Q: What does PET-MAD-S 1.6 (machine-learned potential) give for Hf3 Mg3 Ni1 Pd5 in Cmm2, orthorhombic (under 4 GPa) (remark: without LO-TO splitting)?
A: The highest zone-center phonon is 288 cm-1.

Task: estimate the PET-OMat-S (machine-learned potential) result for RbScTe2 in R-3m (remark: without LO-TO splitting).
Answer: highest zone-center phonon 224 cm-1

Task: estimate the r2SCAN result for In1 Se2 V1 in P$\bar{6}$m2, hexagonal (+1.5% shear deformation between [0001] and [1$\bar{1}$00]) (remark: without LO-TO splitting).
Answer: highest zone-center phonon 378 cm-1

Task: estimate the HISS result for Ca1 Co2 Si1 Sn1 in I4mm, tetragonal (remark: without LO-TO splitting).
Answer: highest zone-center phonon 420 cm-1

Task: estimate the PBEsol result for LiRbKSb in F-43m (remark: without LO-TO splitting).
Answer: highest zone-center phonon 134 cm-1

Task: estimate the PBEsol result for Au1 Ba2 Ca1 in Amm2, orthorhombic (remark: without LO-TO splitting).
Answer: highest zone-center phonon 145 cm-1

Task: estimate the optB86b-vdW result for As2Se3 in P-3m1 (+0.8% biaxial strain in the (0001) plane) (remark: without LO-TO splitting).
Answer: highest zone-center phonon 245 cm-1

Q: What does r2SCAN give for V2CuS4 in Imm2 (remark: without LO-TO splitting)?
A: The highest zone-center phonon is 500 cm-1.

Q: What does vdW-DF2 give for AuSn in P6/mmm (remark: without LO-TO splitting)?
A: The highest zone-center phonon is 117 cm-1.

Q: What does PBEsol give for Ag3 Ga1 in Pm$\bar{3}$m, cubic (+1.6% (111) biaxial strain) (remark: without LO-TO splitting)?
A: The highest zone-center phonon is 169 cm-1.

Q: What does HSE06 give for Al1 Mn1 Ni1 in P4/nmm, tetragonal (remark: without LO-TO splitting)?
A: The highest zone-center phonon is 358 cm-1.

Q: What does PBEsol give for LaTaO4 in I41/a (+3.6% biaxial strain in the (001) plane, other dimensions held) (remark: without LO-TO splitting)?
A: The highest zone-center phonon is 788 cm-1.
As measured, unstrained LaTaO4 (P21/c) has a highest zone-centre phonon of 832 cm⁻¹ (polycrystal, 97.5% dense, infrared reflectivity fit).

Task: estimate the HSE06+D3 result for Mg2Al2S2Se3 in P-3m1 (remark: without LO-TO splitting).
Answer: highest zone-center phonon 583 cm-1

Task: estimate the SevenNet-l3i5 (machine-learned potential) result for S1 Sn5 Te4 in C2/m, monoclinic (remark: without LO-TO splitting).
Answer: highest zone-center phonon 142 cm-1

Q: What does PET-OMAD-S (machine-learned potential) give for Hf2 N2 O1 in I4/mmm, tetragonal (remark: without LO-TO splitting)?
A: The highest zone-center phonon is 786 cm-1.

Task: estimate the r2SCAN result for monoclinic ZrMo$_{2}$O$_{8}$ in C2/c, monoclinic (remark: without LO-TO splitting).
Answer: highest zone-center phonon 1026 cm-1

Q: What does HSE06 give for Au1 Cu1 Rb2 Se2 in C2/m, monoclinic (lattice fixed to that of Rb$_{2}$AuCuTe$_{2}$) (remark: without LO-TO splitting)?
A: The highest zone-center phonon is 292 cm-1.

Task: estimate the r2SCAN result for F6 In1 Sb1 in C2/m, monoclinic (+1.5% shear deformation between [100] and [010]) (remark: without LO-TO splitting).
Answer: highest zone-center phonon 549 cm-1

Q: What does SevenNet-0 (machine-learned potential) give for TiIrGe in P-6m2 (remark: without LO-TO splitting)?
A: The highest zone-center phonon is 203 cm-1.

Task: estimate the PET-MAD-S 1.6 (machine-learned potential) result for Au3 Cs3 I3 K1 Rb2 in Cm, monoclinic (remark: without LO-TO splitting).
Answer: highest zone-center phonon 98 cm-1

Task: estimate the HSE06 result for C1 Ge2 Pb5 in Pmm2, orthorhombic (remark: doubtful: it relaxed to a cell whose proportions differ from the given one's by over 8%; without LO-TO splitting).
Answer: highest zone-center phonon 684 cm-1

Task: estimate the HSE06 result for TlCdRhCl6 in P312 (remark: without LO-TO splitting).
Answer: highest zone-center phonon 317 cm-1

Q: What does PBEsol give for Au2 Br1 Cs3 in Immm, orthorhombic (under 4 GPa) (remark: without LO-TO splitting)?
A: The highest zone-center phonon is 132 cm-1.

Task: estimate the PBEsol result for Ba2Lu2O5 in P4/mmm (+3% biaxial strain in the (001) plane) (remark: without LO-TO splitting).
Answer: highest zone-center phonon 744 cm-1